When HfSiC2 [R3m] (under biaxial strain of -1.2% in the (0001) plane) is calculated with SCAN, the calculated band-gap energy is 1.51 eV. When ZrSiC2 [R3m] is calculated with DFT-r2SCAN (remark: doubtful: the gap is so narrow that the bands may be crossed or inverted), the calculated band-gap energy is 0.12 eV. We ran DFT-PBEsol on LiF and found that its calculated band-gap energy is 9.09 eV. In experiments on LiF (Fm-3m), the band gap is 13.7 eV (single crystal, optical absorption). We ran HSE06@PBE on Li2CN2 [I4/mmm] (+2% uniaxial strain along [001], other dimensions held) and found that its calculated band-gap energy is 4.84 eV. We ran SCAN on Au3CsSe2 [P-3m1] and found that its calculated band-gap energy is 2.16 eV. When vacancy-ordered double perovskite Rb2TeBr6 [Fm-3m] is calculated with HSE06@PBE, the calculated band-gap energy is 2.57 eV. In experiments on it, the optical gap is 2.19 eV (optical). When rock-salt LaTe [Fm-3m] (under 4.5 GPa pressure) is calculated with DFT-PBE, the calculated band-gap energy is 0.00 eV. When LaTe (NaCl type, Fm-3m) at ambient pressure is measured, the band gap is 0 eV (a metal, no gap). When half-Heusler PdScSb is calculated with r2SCAN0, the calculated band-gap energy is 1.17 eV. Experiment gives it a band gap of 0.23 eV. When β-brass (CuZn) [Pm-3m] is calculated with PBE+D3(BJ), the calculated band-gap energy is 0.00 eV. In experiments on CuZn (Pm-3m), the band gap is 0 eV (metallic, no gap). We ran HSE06@PBE on BAlP2 [P-4m2] and found that its calculated band-gap energy is 1.33 eV. We ran HSE06@PBE on rock-salt KI and found that its calculated band-gap energy is 4.91 eV. As measured, it has a band gap of 6.2 eV (B1 (NaCl-type)). When Mo3W [Fm-3m] is calculated with DFT-PBE, the calculated band-gap energy is 0.00 eV.